At the HSE06 level, SnSi₂O₆ (#5) shows a calculated bandgap of 5.1 eV.
At the LDA level, chalcopyrite silver selenogallate (remark: without LO-TO splitting) shows a highest phonon wavenumber at q = 0 (without LO–TO splitting) of 250 cm^-1. Experimentally, it has a highest zone-centre phonon of 252 cm⁻¹ (by infrared spectroscopy).
According to PET-OMAD-S (machine-learned potential), In₃BP₄ (#160) (remark: without LO-TO splitting) has a highest phonon wavenumber at q = 0 (without LO–TO splitting) of 697 cm^-1.
According to PBEsol, CdZnTe2 (P-4m2) (-1.6% uniaxial strain along [001]) has a reciprocal of the direction-averaged inverse hole effective mass of 0.168 m0, a strain energy of 0.808 meV/atom and a uniaxial tensile stress (negative in compression) of -0.506 GPa.
At the LDA level, TiTaWMo (#35) (+0.8% biaxial strain in the (010) plane) shows a longest center-to-vertex distance in the Ta coordination polyhedron of 2.774 angstrom and an out-of-plane strain normal to (010) of -0.855 %.
At the PBE level, Ti₂CrB₂ (#127) shows a formation energy from the elements of -0.7 eV/atom.
According to LDA, ReMoO₆ (#123) has a bulk modulus K of 255 GPa.
At the rVV10 level, herzenbergite (stannous sulfide) (remark: without LO-TO splitting) shows a highest phonon wavenumber at q = 0 (without LO–TO splitting) of 267 cm^-1.
At the r2SCAN+rVV10 level, ZrMoSe3Te (P3m1) (-0.8% biaxial strain in the (0001) plane) shows a unit-cell parameter a of 3.494 angstrom, a c lattice constant of 13.53 angstrom, a ρ_calc of 6.404 g/cm3, a mean nearest-neighbor separation of 2.648 angstrom, a shortest bond length from Te to its first coordination sphere of 2.912 angstrom and a longest center-to-vertex distance in the Te coordination polyhedron of 2.912 angstrom.
According to optB88-vdW, monoclinic Cr₃Te₄ (no spin) (remark: doubtful: it includes the strain energy of another functional's geometry) has an energy relative to the FM-initialized state of 602.8 meV per Cr atom.
At the vdW-DF-cx level, Sn2InTaO6 (P4/mmm) shows a CBM effective mass of 0.25 m0.
According to PBEsol, InGaS₂ (#123) (remark: without LO-TO splitting) has a highest phonon wavenumber at q = 0 (without LO–TO splitting) of 246 cm^-1.
According to PBEsol+D3(BJ), zinc-blende cadmium monosulfide (-3% uniaxial strain along [001]) has a strain energy of 1.624 meV/atom and a uniaxial tensile stress (negative in compression) of -0.665 GPa.
At the PBE+U+D3(BJ)-ATM level, ZnSn₃O₄ (#107) (remark: doubtful: the cell is unstable against strain in DFT) shows an elastic constant C11 of 161.9 GPa, an elastic constant C12 of -1.42 GPa, an elastic constant C13 of 8.27 GPa, an elastic constant C33 of 32.47 GPa and an elastic constant C44 of 4.29 GPa.
According to PET-OMat-S (machine-learned potential), HfCrN₂ (#123) has a frequency of the lowest Γ-point optical mode (negative values denote imaginary frequencies) of 117.6 cm^-1.
At the PBEsol level, Ta₄CN (#149) shows a formation energy from the elements of -0.9 eV/atom.
At the PBE level, a 2D slab of cadmium diiodide shows an IP of 6.4 eV.
At the MACE-MPA-0 (machine-learned potential) level, KCu₃O₂ (#166) shows an elastic constant C44 of 1.81 GPa, a ν_VRH of 0.447, a polycrystalline longitudinal elastic wave velocity v_l of 3.209 km s⁻¹, a transverse elastic wave velocity in the polycrystal of 0.997 km s⁻¹ and a θ_D from elastic constants of 130.3 K.
At the rVV10 level, GeSb₂S₂Te₂ (#160) shows a reciprocal of the direction-averaged inverse hole effective mass of 0.514 m0.
According to LDA, As₂Te (#129) has a volume per atom of 24 Å³ per atom.
According to WC, VMoN₂ (#123) (on the lattice of HfMoN2) has a density of states N(E) averaged over approximately E_F ± 0.2 eV of 0.952 states/eV per atom, an average band velocity magnitude at E_F of 3.108 10⁵ m/s, a degree of spin polarisation around E_F of 18.79 % and a maximum local spin moment of 1.139 Bohr magnetons.
At the MACE-MPA-0 (machine-learned potential) level, TiPtSi2 (Pmn21) shows a volume per atom of 14 Å³ per atom.
According to SevenNet-0 (machine-learned potential), Au₂PdSn₃ (#167) has a Hill shear modulus of 7.43 GPa, a modulus of elasticity (Hill average) of 21.54 GPa, an elastic constant C11 of 77.56 GPa, an elastic constant C12 of 70.89 GPa, an elastic constant C13 of 64.41 GPa and an elastic constant C33 of 95.14 GPa.
At the revPBE level, Sc₂Ru₃Cu₃C₂ (#99) shows a density of states N(E) averaged over approximately E_F ± 0.2 eV of 0.424 states/eV per atom.
According to PBEsol, Y₂ScAlO₆ (#187) (at 9 GPa) has a frequency of the lowest Γ-point optical mode (negative values denote imaginary frequencies) of 103.8 cm^-1, a direction-averaged optical dielectric constant of 4.090, a directionally averaged long-wavelength refractive index of 2.022 and an optical birefringence (extraordinary minus ordinary) of -0.023.
At the LDA level, Ru₂AlNi (#10) (at 5 GPa) shows a volume per atom of 12 Å³ per atom.
At the r²SCAN level, diindium trisulfide (#9) (remark: without LO-TO splitting) shows a highest phonon wavenumber at q = 0 (without LO–TO splitting) of 343 cm^-1. In the lab, In2S3 (tetragonal defect spinel, I41/amd) shows a highest zone-centre phonon of 367 cm⁻¹ (Raman scattering).
According to PBEsol, HfZr₃O₈ (#115) (-1% uniaxial strain along [110]) has a volume per atom of 11 Å³ per atom.
At the MACE-MPA-0 (machine-learned potential) level, Ti2HfC3 (I4/mmm) shows a volume per atom of 11 Å³ per atom.
According to r²SCAN, a 2D slab of TiSnS₂Se₂ has a Fermi-level density of states of 0.175 states/eV per atom.
At the PBE+U level, Na₃MgCo₂F₉ (#123) shows a unit-cell parameter a of 3.980 angstrom and a c lattice constant of 12.23 angstrom.
At the r2SCAN+rVV10 level, Ta2NbN3 (P-6) (+1% biaxial strain in the (10-10) plane) (remark: doubtful) shows a density of states N(E) averaged over approximately E_F ± 0.2 eV of 0.094 states/eV per atom.